Simulation summary

crystal	space group	system	method	remark	volume per atom [Å^3/atom]	experiment
LuCuAl4Ge2	R-3m	-	r²SCAN	-	18	-
Ca1 Mg1 Pd2 Si2	P$\bar{3}$m1, no. 164	-0.5% axial strain in the [11$\bar{2}$0] direction	GGA-PBEsol	-	18	-
Zn3Hg2S4Te	Imm2	-0.8% biaxial strain in the (001) plane	r²SCAN	-	24	-
Fe1 Ni6 W1	P4/mmm, no. 123	external pressure of 10 GPa	GGA-PBEsol	-	11	-
Ba5 In1	P4/mmm, no. 123	-	optPBE-vdW	-	54	-
Al3 Ni1 Y3 Zn2	P$\bar{6}$2m, no. 189	-	GGA-PBEsol	-	19	-
Cd3 Ge1 O4	P1, no. 1	-	PBEsol+D3(BJ)	-	16	-
SnCd7Se4Te4	Pm	-	rev-vdW-DF2	-	26	-
Al6 Cu3 Pt1	P3m1, no. 156	under biaxial strain of +1.2% in the (0001) plane	EAM (force field)	-	16	-
Au2 Nb3	I4/mmm, no. 139	-	MS-B86bl	-	17	volume = 17.34 Å³/atom (diffraction)
Br9 C7 N1	Fdd2, no. 43	-	r2SCAN+D3(BJ)	-	24	-
As6 Ba4 Bi1 Cu8 Sn1	I$\bar{4}$2m, no. 121	-	PET-OMat-S (machine-learned potential)	-	21	-
ordered In$_{0.2}$Ga$_{0.2}$Al$_{0.6}$P	R3m, no. 160	under biaxial strain of +1.2% in the (0001) plane	r²SCAN	-	22	-
Hf1 In1 Pd2	P4/mmm, no. 123	+0.75% axial strain in the [100] direction	r2SCAN+SOC	-	18	-
Pt1 S6 Ti2	C2/m, no. 12	external pressure of 6 GPa	MACE-MPA-0+D3(BJ) (machine-learned potential)	-	17	-
Hf1 Mo1 Pt1 S6	P3m1, no. 156	-	LDA	-	18	-
S1 Zr2	P6$_3$/mmc, no. 194	external pressure of 10 GPa	OFR2	-	19	-
Ru2NiCuAl2	P4mm	at 10 GPa	WC	-	12	-
Ag4 Co3 Ir1 Te8	R$\bar{3}$m, no. 166	-	r²SCAN	-	26	-
GdAu2Li	Fm-3m	-	PET-OMat-S (machine-learned potential)	-	21	-
Ag1 F6 Rb1	R$\bar{3}$m, no. 166	-	HSE	-	17	-
CdZn2STe2	C222	-	GGA-PBEsol	-	24	-
BaCu2O3	Cmmm	-0.5% biaxial strain in the (001) plane	SevenNet-0 (machine-learned potential)	-	15	-
Ca2 Ga1 Pd6	C2/m, no. 12	+1% axial strain in the [100] direction	HSE	-	18	-
Ba1 Sb3	P2$_1$/c, no. 14	under biaxial strain of -1.2% in the (001) plane	HSE	-	36	-
Pt2 S2 Se4 Ti1	P3m1, no. 156	external pressure of 1.5 GPa	GFN1-xTB (tight binding)	doubtful: it relaxed to a cell whose proportions differ from the given one's by over 8%	18	-
Al1 Se1 Zr3	Cmcm, no. 63	-	r²SCAN	-	22	-
ordered Ba$_{0.5}$Sr$_{0.5}$Al$_2$S$_4$	C222, no. 21	under biaxial strain of +1% in the (100) plane	PET-MAD-S 1.6 (machine-learned potential)	-	25	-
ordered HgS$_{0.25}$Se$_{0.5}$Te$_{0.25}$	C2, no. 5	-	Stillinger-Weber (force field)	-	29	-
Ba1 Pb3 S4	P4/mmm, no. 123	-	SevenNet-l3i5 (machine-learned potential)	-	29	-
ordered W$_{0.25}$Mo$_{0.75}$N	C2/m, no. 12	-1% axial strain in the [001] direction	r²SCAN	-	10	-
O9 Sr1 Ta7	P4/mmm, no. 123	-	r²SCAN	-	13	-